cubic perovskite barium zirconate by r2SCAN => volume 14.9 Å³ per atom [observed: volume = 14.73 Å³/atom (diffraction)]
Cs3Pd6Se6Te2 (space group No. 38) by r2SCAN => volume 32.4 Å³ per atom
Cl6K2V (space group No. 139) by r2SCAN+U+rVV10 => volume 24.8 Å³ per atom
rubidium lead trichloride (RbPbCl3) (space group No. 62) by r2SCAN+rVV10 => volume 29.9 Å³ per atom
manganese(II) oxide (MnO) (space group No. 38) by r2SCAN+U => volume 13.1 Å³ per atom [observed: MnO (Fm-3m): volume = 10.97 Å³/atom (diffraction)]
Li5CuS3 (space group Pm) by r2SCAN => volume 15.1 Å³ per atom
Ag2MgS4Sn (space group No. 111) by r2SCAN => volume 23.9 Å³ per atom
Na2Mn2Cl7 (space group C2/m) by r2SCAN+U => volume 23.9 Å³ per atom
NbSiTi (space group No. 62) by r2SCAN => volume 15.8 Å³ per atom
RbPd2Ge2 (space group I4/mmm) by r2SCAN => volume 24.4 Å³ per atom
CFe2SiU (space group No. 63) by r2SCAN => volume 13.6 Å³ per atom
LiMnFe2O4 (space group P-1) by r2SCAN+U => volume 9.7 Å³ per atom
As2SiTh3 (space group No. 129) by r2SCAN => volume 27.4 Å³ per atom
Ca2O6PtRh (space group No. 14) by r2SCAN => volume 11.2 Å³ per atom
ClNaO2Te (space group No. 11) by HSE06 => volume 18.6 Å³ per atom
Br5Pb2Rb (space group No. 140) by r2SCAN => volume 33.4 Å³ per atom [observed: volume = 32.05 Å³/atom (diffraction)]
VMo3O6 (space group R3) by r2SCAN+U => volume 11.6 Å³ per atom
Ba2O6PoTi (space group No. 146) by HSE06 => volume 15.1 Å³ per atom
CsCl-type HgMn (space group No. 221) by r2SCAN => volume 18.2 Å³ per atom [observed: volume = 18.21 Å³/atom (diffraction)]
Ba4CoO5 (space group Cmcm) by r2SCAN => volume 19.2 Å³ per atom
GaMgPt2 (space group No. 123) by r2SCAN => volume 14.9 Å³ per atom
Ca2H5Rh (space group No. 107) by r2SCAN => volume 11.6 Å³ per atom
Al2GdPd (space group No. 63) by PBE => volume 19.5 Å³ per atom
MnSiTa (space group No. 62) by r2SCAN => volume 13.9 Å³ per atom
GdO(OH) (space group Pmn21) by r2SCAN+rVV10 => volume 11.3 Å³ per atom
F2Na (space group No. 139) by PBE => volume 13.0 Å³ per atom
FeIK2O6 (space group No. 225) by r2SCAN+rVV10 => volume 11.9 Å³ per atom
Al2AsO6Tl (space group No. 147) by r2SCAN+rVV10 => volume 12.1 Å³ per atom
Hg7F12 (space group P4/mmm) by r2SCAN => volume 15.2 Å³ per atom
MgNa2Se4Sn (space group No. 10) by r2SCAN+rVV10 => volume 23.0 Å³ per atom
Sr5NbN5 (space group Pbcm) by HSE06 => volume 19.3 Å³ per atom [observed: volume = 19.22 Å³/atom (diffraction)]
Na2FeO3 (space group P-3m1) by r2SCAN+U => volume 11.2 Å³ per atom